[PET-MAD-S 1.6 (machine-learned potential)] CuIr3 [No. 221]: bulk modulus B0 = 266 GPa
[PBEsol] N3Na [No. 166], (0001) biaxial strain, ε = +1.6% (remark: without LO-TO splitting): highest optical phonon frequency at Γ = 2240 cm^-1
[PBEsol] cubic AsB [No. 216], (001) biaxial strain, ε = -2.4%: volume per atom = 13 Å^3/atom [expt.: unstrained AsB (F-43m): volume 13.63 Å³/atom (diffraction)]
[PET-OMAD-S (machine-learned potential)] AlB2-type B2V, under an applied pressure of 5 GPa (remark: without LO-TO splitting): highest optical phonon frequency at Γ = 951 cm^-1
[LDA] face-centered cubic Ti, under an applied pressure of 4 GPa: computed bandgap = 0.0 eV [expt.: Ti (hexagonal) at ambient pressure: band gap 0 eV (a metal, no gap)]
[PBEsol] Cu2PtRh [No. 99]: lowest zone-centre optic mode frequency (negative when imaginary) = 114.4 cm^-1, ρph(300 K) in the ab plane = 12.66 μΩ cm, ρph(300 K) along c = 17.49 μΩ cm, electron-phonon coupling strength λ = 0.311, mean free path le of conduction electrons at 300 K = 6.304 nm
[PBE] hcp Cd [P63/mmc]: lowest zone-centre optic mode frequency (negative when imaginary) = 33.71 cm^-1
[PBEsol] Ca3Ga3SnGe2H3 [R3]: enthalpy of formation = -0.5 eV/atom
[PET-OMAD-S (machine-learned potential)] rock-salt PbS, Pmmn before relaxation: bulk modulus B0 = 53 GPa [expt.: bulk modulus 59.3 GPa (galena)]
[PET-OMat-S (machine-learned potential)] ordered Na1.75Li0.25Se [No. 215]: enthalpy of formation = -1.1 eV/atom
[r²SCAN] GeMgO3 [No. 167] (remark: doubtful): hole effective mass mh* harmonically averaged over directions = 1.159 m_0
[PET-OMAD-S (machine-learned potential)] 2H-CuInO2: GH = 31.57 GPa, modulus of elasticity (Hill average) = 87.73 GPa, elastic constant C11 = 176.2 GPa, elastic constant C12 = 80.09 GPa, elastic constant C13 = 101.7 GPa, elastic constant C33 = 331.7 GPa
[WC] InP3 [R-3m]: electronic DOS in a window of about ±0.2 eV centered on the Fermi energy = 0.130 states/eV per atom
[LDA] AlB2-type B2Ti [No. 191]: electronic DOS in a window of about ±0.4 eV centered on the Fermi energy = 0.137 states/eV per atom
[PET-MAD-S 1.6 (machine-learned potential)] zinc-blende GaAs [F-43m], -1.2% biaxial strain in the (001) plane: ΔE vs. the undeformed cell = 2.313 meV per atom, average in-plane stress (σxx + σyy)/2 (tensile > 0) = -1.336 GPa
[PET-OMAD-S (machine-learned potential)] CdTe, (001) biaxial strain, ε = +2%: ΔE vs. the undeformed cell = 3.240 meV per atom, average in-plane stress (σxx + σyy)/2 (tensile > 0) = 0.772 GPa